{"formula": "trigonal W2MoSiC4", "sg": "#156", "xc": "r2SCAN+rVV10", "DOS within ~0.2 eV of E_F [states/eV per atom]": 0.458}
{"formula": "trigonal Pt2CdB", "sg": "#164", "xc": "LDA", "DOS within ~0.2 eV of E_F [states/eV per atom]": 0.200, "⟨v_F⟩ [10⁵ m/s]": 7.620}
{"formula": "tetragonal copper monoxide", "sg": "#131", "xc": "r2SCAN", "DOS within ~0.2 eV of E_F [states/eV per atom]": 0.552, "⟨v_F⟩ [10⁵ m/s]": 2.968, "G_Hill [GPa]": 22.39, "E_Hill [GPa]": 64.24, "second-order elastic constant C11 [GPa]": 223.9, "second-order elastic constant C12 [GPa]": 86.41, "expt.": "CuO (C2/c): shear modulus 47 GPa (polycrystal, measured elastic data extrapolated to full density), Young's modulus 125 GPa (polycrystal, measured elastic data extrapolated to full density)"}
{"formula": "ZrInAl2", "sg": "P4/mmm", "xc": "PBEsol", "DOS within ~0.2 eV of E_F [states/eV per atom]": 0.509, "G_Hill [GPa]": 47.53, "E_Hill [GPa]": 123.0, "second-order elastic constant C11 [GPa]": 143.0, "second-order elastic constant C12 [GPa]": 96.17, "second-order elastic constant C13 [GPa]": 61.59}
{"formula": "monoclinic Mo2ReSSe5", "sg": "#8", "case": "-2.4% isotropic strain within the (001) plane", "xc": "r2SCAN+D3(BJ)", "DOS within ~0.2 eV of E_F [states/eV per atom]": 0.416, "average of the two in-plane principal stresses (tension taken as positive) [GPa]": -4.223}
{"formula": "tetragonal VPd2Au", "sg": "#123", "xc": "PBEsol", "DOS within ~0.2 eV of E_F [states/eV per atom]": 0.844, "⟨v_F⟩ [10⁵ m/s]": 4.260}
{"formula": "tetragonal TiW2Ir", "sg": "#131", "case": "lattice fixed to that of TiV2Ir", "xc": "PBEsol", "DOS within ~0.2 eV of E_F [states/eV per atom]": 0.840}
{"formula": "tetragonal Sc2Zr2Ag", "sg": "#139", "xc": "r2SCAN+SOC", "DOS within ~0.2 eV of E_F [states/eV per atom]": 1.314}
{"formula": "hexagonal LuIr2Al3", "sg": "#191", "xc": "HSEsol", "DOS within ~0.2 eV of E_F [states/eV per atom]": 0.452}
{"formula": "orthorhombic Hf2Ta2C3N", "sg": "#47", "xc": "PBEsol", "DOS within ~0.2 eV of E_F [states/eV per atom]": 0.224, "G_Hill [GPa]": 204.9, "E_Hill [GPa]": 497.7, "isotropic Poisson ratio (VRH)": 0.215, "longitudinal sound speed in the polycrystalline material [km/s]": 6.350, "transverse wave speed c_T in a polycrystalline solid [km/s]": 3.827}
{"formula": "monoclinic VAs4", "sg": "#15", "xc": "HSE06", "DOS within ~0.2 eV of E_F [states/eV per atom]": 0.348}
{"formula": "monoclinic TaNb2N3", "sg": "#8", "xc": "PBEsol", "DOS within ~0.2 eV of E_F [states/eV per atom]": 0.098}
{"formula": "rhombohedral NaZr2BiTe2", "sg": "#166", "xc": "LDA", "DOS within ~0.2 eV of E_F [states/eV per atom]": 0.372}
{"formula": "PtV2Si2", "sg": "P4/mbm", "xc": "PBEsol", "DOS within ~0.2 eV of E_F [states/eV per atom]": 0.807, "G_Hill [GPa]": 106.4, "E_Hill [GPa]": 272.6, "second-order elastic constant C11 [GPa]": 361.6, "second-order elastic constant C12 [GPa]": 173.1, "second-order elastic constant C13 [GPa]": 153.8}
{"formula": "NiAs-type titanium monoarsenide", "case": "under 2 GPa pressure", "xc": "r2SCAN", "DOS within ~0.2 eV of E_F [states/eV per atom]": 0.742, "⟨v_F⟩ [10⁵ m/s]": 3.201, "Drude plasma energy ħω_p averaged over directions [eV]": 3.533, "intraband plasma frequency ω_p (E ∥ ab) [eV]": 3.019, "ω_p ∥ c [eV]": 4.383, "directionally averaged resistivity–mean free path product [10⁻¹⁶ Ω m²]": 13.31}
{"formula": "ZrPt2S2Se4", "sg": "P3m1", "xc": "HSE06+D3(BJ)", "DOS within ~0.2 eV of E_F [states/eV per atom]": 0.102, "G_Hill [GPa]": 41.66, "E_Hill [GPa]": 100.8, "second-order elastic constant C11 [GPa]": 182.5, "second-order elastic constant C12 [GPa]": 48.88, "second-order elastic constant C13 [GPa]": 26.16}
{"formula": "cubic Mn3Ni", "sg": "#221", "xc": "GAM", "remark": "doubtful: a missing or small moment may come from starting with too little spin, or none", "DOS within ~0.2 eV of E_F [states/eV per atom]": 1.441}
{"formula": "NiPtAl2", "sg": "P4/mmm", "case": "+0.8% uniaxial strain along [001]", "xc": "r2SCAN", "DOS within ~0.2 eV of E_F [states/eV per atom]": 0.414, "⟨v_F⟩ [10⁵ m/s]": 6.594, "E_strain [meV/atom]": 0.256, "axial stress under uniaxial loading (tensile positive) [GPa]": 0.744}
{"formula": "tetragonal Ag2CdPbTe4", "sg": "#121", "xc": "PBEsol", "DOS within ~0.2 eV of E_F [states/eV per atom]": 0.274, "G_Hill [GPa]": 10.96, "E_Hill [GPa]": 30.29, "second-order elastic constant C11 [GPa]": 52.15, "second-order elastic constant C12 [GPa]": 38.53, "second-order elastic constant C13 [GPa]": 38.43}
{"formula": "tetragonal BaSr2CaPt", "sg": "#123", "xc": "HSE12s", "DOS within ~0.2 eV of E_F [states/eV per atom]": 0.683}
{"formula": "trigonal ordered MoS0.5SeTe0.5", "sg": "#156", "xc": "r2SCAN+rVV10+SOC", "DOS within ~0.2 eV of E_F [states/eV per atom]": 0.400}
{"formula": "tetragonal MoPdZn2", "sg": "#123", "case": "lattice fixed to that of NbPdZn2", "xc": "rVV10", "remark": "doubtful: it relaxed to a cell whose proportions differ from the given one's by over 8%", "DOS within ~0.2 eV of E_F [states/eV per atom]": 0.562, "⟨v_F⟩ [10⁵ m/s]": 4.711}
{"formula": "Hf4RuAl", "sg": "I422", "xc": "AM05", "DOS within ~0.2 eV of E_F [states/eV per atom]": 0.984}
{"formula": "rhombohedral CoZnSn2O6", "sg": "#146", "xc": "PBEsol", "DOS within ~0.2 eV of E_F [states/eV per atom]": 0.289, "spin polarization ratio near the Fermi energy [%]": -97.33, "G_Hill [GPa]": 47.41, "E_Hill [GPa]": 130.0, "second-order elastic constant C11 [GPa]": 288.2, "second-order elastic constant C12 [GPa]": 162.2}